Calculations on L10 CoPt (P4/mmm) with SevenNet-0 (machine-learned potential) yield a volume of 13.6 Å³/atom. Experiment gives it a volume of 13.34 Å³/atom (diffraction). Calculations on hexagonal Al$_2$NP (No. 187) with DFT (r2SCAN) (remark: doubtful: it includes the strain energy of another functional's geometry) yield a formation energy of 0.05 eV/atom. With DFT-PBEsol, we obtain for cubic AlP a calculated smallest direct gap of 3.152 eV. Measurements on it find a smallest direct gap of 3.62 eV (experimental value from Madelung's handbook). Calculations on tetragonal ordered Hf$_{0.5}$Zr$_{0.5}$O$_2$ (No. 115) (+3% shear strain between [001] and [110]) with HSE06@PBE yield a calculated band gap of 6.31 eV.